{"formula": "NaRhTe2", "sg": "R-3m", "xc": "DFT-HSE06", "formation energy [eV/atom]": -0.77}
{"formula": "Ca2AgCd", "sg": "P4/mmm", "xc": "DFT-r2SCAN", "formation energy [eV/atom]": -0.30}
{"formula": "LiHTe", "sg": "P21/m", "xc": "MACE-MPA-0 (machine-learned potential)", "remark": "doubtful: it relaxed to a cell whose proportions differ from the given one's by over 8%", "formation energy [eV/atom]": -0.39}
{"formula": "BaPtTe6", "sg": "P-1", "xc": "SevenNet-l3i5 (machine-learned potential)", "formation energy [eV/atom]": -0.50}
{"formula": "CdHgZn4Se6", "sg": "P3m1", "xc": "DFT-r2SCAN", "formation energy [eV/atom]": -0.70}
{"formula": "Ba2CuAgO3", "sg": "Cm", "xc": "MACE-MPA-0+D3(BJ) (machine-learned potential)", "formation energy [eV/atom]": -1.67}
{"formula": "TiSe", "sg": "Pnma", "xc": "TPSS", "remark": "doubtful: it includes the strain energy of another functional's geometry", "formation energy [eV/atom]": -1.20, "observed": "TiSe (phase not stated): formation enthalpy -222 kJ/mol (298.15 K, provisional value, uncertainty 42 kJ/mol, phase homogeneity range uncertain, calorimetry)"}
{"formula": "TiRuAl2", "sg": "P-6m2", "xc": "BEEF-vdW", "formation energy [eV/atom]": -0.38}
{"formula": "A15 V3Sb", "sg": "Pm-3n", "xc": "RPA@r2SCAN", "formation energy [eV/atom]": -0.32}
{"formula": "GeTe3", "sg": "P4/mmm", "xc": "DFT-PBEsol", "formation energy [eV/atom]": 0.02}
{"formula": "KP3", "sg": "I4/mcm", "xc": "DFT-PBEsol", "formation energy [eV/atom]": 0.17}
{"formula": "AgAlSe2", "sg": "P-4m2", "xc": "PET-OMat-S (machine-learned potential)", "formation energy [eV/atom]": -0.59}
{"formula": "Tl3InH4S4", "sg": "P1", "xc": "r2SCAN+D3(BJ)", "formation energy [eV/atom]": -0.25}
{"formula": "SrInAgSe3", "sg": "Cmcm", "xc": "DFT-HSE06", "formation energy [eV/atom]": -0.96}
{"formula": "Ag2HgSnS3Se", "sg": "Cm", "xc": "BEEF-vdW", "formation energy [eV/atom]": -0.24}
{"formula": "MnNi2", "sg": "C2/m", "xc": "SevenNet-0 (machine-learned potential)", "remark": "not the ground state", "formation energy [eV/atom]": -0.07}
{"formula": "BaSb", "sg": "P-62m", "xc": "optB86b-vdW", "remark": "doubtful: it includes the strain energy of another functional's geometry", "formation energy [eV/atom]": -1.03}
{"formula": "BaPdSi3", "sg": "I4mm", "xc": "SevenNet-0 (machine-learned potential)", "formation energy [eV/atom]": -0.50}
{"formula": "InGa4As5", "sg": "R3m", "xc": "DFT-PBEsol", "formation energy [eV/atom]": -0.27}
{"formula": "W2SnSe4STe", "sg": "Cm", "xc": "DFT (LDA)", "remark": "doubtful: it includes the strain energy of another functional's geometry", "formation energy [eV/atom]": -0.32}
{"formula": "Li4NI", "sg": "P4/nmm", "xc": "r2SCAN+D3(BJ)", "formation energy [eV/atom]": -0.55}
{"formula": "Pt2SnPdSe8", "sg": "P-1", "xc": "rVV10", "formation energy [eV/atom]": -0.32}
{"formula": "Hf2Ge", "sg": "I4/mcm", "xc": "DFT-HSE06", "remark": "doubtful: it includes the strain energy of another functional's geometry", "formation energy [eV/atom]": -0.74}
{"formula": "GdPdZn2Al", "sg": "Imm2", "xc": "DFT-PBEsol", "formation energy [eV/atom]": -0.54}
{"formula": "Zr5Ni3", "sg": "P4/mmm", "xc": "WC", "remark": "doubtful: it includes the strain energy of another functional's geometry", "formation energy [eV/atom]": -0.30}
{"formula": "AgGeBi", "sg": "P3m1", "xc": "DFT-HSE06", "remark": "doubtful: the cell's symmetry or starting geometry may have kept it from a lower structure", "formation energy [eV/atom]": 0.31}
{"formula": "Sr3Mg2As4", "sg": "C2/m", "xc": "DFT-PBEsol", "formation energy [eV/atom]": -0.98}
{"formula": "CaNi3Al2", "sg": "P6/mmm", "xc": "DFT-r2SCAN", "formation energy [eV/atom]": -0.47}
{"formula": "Ba2YPdO6", "sg": "Fm-3m", "xc": "DFT-r2SCAN", "formation energy [eV/atom]": -2.39}
{"formula": "LiPF6", "sg": "Fm-3m", "xc": "DFT-r2SCAN", "formation energy [eV/atom]": -2.95, "observed": "LiPF6 (R-3): formation enthalpy -2296 kJ/mol, or -2.975 eV/atom (298.15 K)"}
{"formula": "Ag4Al", "sg": "Cmmm", "xc": "DFT-HSE06", "formation energy [eV/atom]": 0.06}
{"formula": "Sr2Cu2In", "sg": "Immm", "xc": "rev-vdW-DF2", "formation energy [eV/atom]": -0.23}